Simulation summary

compound  space group  method  average volume per atom [Å3/atom]  experiment
zinc-blende AlSb  -  PET-OMAD-S (machine-learned potential)  29.2  volume = 28.86 Å³/atom (diffraction)
In4GaAlP6  Pm  PET-OMat-S (machine-learned potential)  24.4  -